Simulation summary

* hexagonal FeGe (space group P6/mmm, hexagonal): DFT-PBEsol DOS within ~0.4 eV of EF 0.869 states/eV per atom, spin polarisation near the Fermi level -54.08 %, largest on-site spin moment 1.343 μB; vs experiment: ordered moment = 1.5 μB (B35-type hexagonal kagome (CoSn type), single crystal, for Fe, neutron scattering)
* Am2O2BrCl (space group P4mm), 1 + 1 superlattice: DFT-PBEsol cell volume per atom 18.2 A^3/atom
* CsRbCu2SSe (space group Cm, monoclinic), superlattice period 2 + 2: DFT-PBEsol (remark: doubtful) reciprocal of the direction-averaged inverse hole effective mass 0.510 mₑ
* La4GePTe2 (space group Cmmm, orthorhombic): PET-MAD-S 1.6 (machine-learned potential) cell volume per atom 31.9 A^3/atom
* CuNiZn2Ge (space group P2/m, monoclinic), superlattice period 1 + 1: DFT (r2SCAN) ρ_calc 7.791 g/cm^3, nearest-neighbor distance averaged over all atoms 2.425 Å, a-axis lattice constant 5.048 Å, unit-cell edge length b 3.990 Å, unit-cell edge length c 6.893 Å, ∠(a, c) of the conventional cell 90.22 deg
* CdHgSn2Se2 (space group Pccm), 1 + 1 superlattice: DFT (r2SCAN) (remark: doubtful) refractive index at a wavelength of 589 nm 3.725
* NbVFe (space group P4/mmm, tetragonal), superlattice period 1 + 1: DFT-PBEsol DOS within ~0.4 eV of EF 0.994 states/eV per atom, spin polarisation near the Fermi level 23.08 %, largest on-site spin moment 1.168 μB, MAE per atom (> 0 for easy axis) 0.004 meV per atom, magnetocrystalline anisotropy constant K (K > 0 for an easy axis) 0.051 MJ/m³, orbital moment of the most magnetic element 0.018 μB
* Zr3SiB (space group Cmcm): DFT (r2SCAN) ΔEf -0.69 eV per atom
* NbSe2H (space group R3m, rhombohedral): DFT (LDA) ΔEf -0.88 eV per atom
* NbMoNi6 (space group P-6m2, hexagonal), superlattice period 1 + 1: SevenNet-l3i5 (machine-learned potential) Debye temperature derived from elastic moduli 288.4 K
* FeRuSi4 (space group P4/mmm, tetragonal), superlattice period 1 + 1: DFT (r2SCAN) ΔEf -0.26 eV per atom
* CoNiAu2Cu2In2 (space group P-4m2), 1 + 1 superlattice: DFT-PBEsol (remark: not the ground state) ΔEf -0.02 eV per atom
* LiPd4In (space group F-43m, cubic): DFT-PBEsol ΔEf -0.26 eV per atom
* ZrMnGeC (space group P-6m2, hexagonal): PET-OMat-S (machine-learned potential) ΔEf -0.41 eV per atom
* 2H-SiC (space group P63mc): DFT-PBEsol cell volume per atom 10.4 A^3/atom; vs experiment: volume = 10.34 Å³/atom (diffraction)
* RbKO2 (space group C2/m), 2 + 2 superlattice: DFT (r2SCAN) ρ_calc 3.177 g/cm^3, nearest-neighbor distance averaged over all atoms 2.128 Å, a-axis lattice constant 7.146 Å, unit-cell edge length b 6.906 Å, unit-cell edge length c 13.26 Å, ∠(a, c) of the conventional cell 90.05 deg
* NbVSe4 (space group R3m), 1 + 1 superlattice: HSE06+D3(BJ) net spin moment 0.26 μB/atom
* RbBrF (space group I4/mmm): rev-vdW-DF2 calculated VBM–CBM gap 2.28 eV
* V4C2SnGe (space group P-6m2, hexagonal), superlattice period 1 + 1: PET-MAD-S 1.6 (machine-learned potential) cell volume per atom 12.5 A^3/atom
* Fe2PtNi3 (space group P4/mmm): DFT (r2SCAN) net spin moment 1.33 μB/atom
* MoCo2Ga (space group I4/mmm, tetragonal): DFT (r2SCAN) calculated VBM–CBM gap 0.00 eV
* Hg2SnGeP4 (space group I-4): hybrid DFT (HSE06) calculated VBM–CBM gap 0.62 eV
* ZrS2 (space group Fm-3m): LAK cell volume per atom 21.0 A^3/atom
* Ta2RhAuCo2Cd2 (space group P-4m2, tetragonal), superlattice period 1 + 1: DFT-PBEsol ΔEf -0.02 eV per atom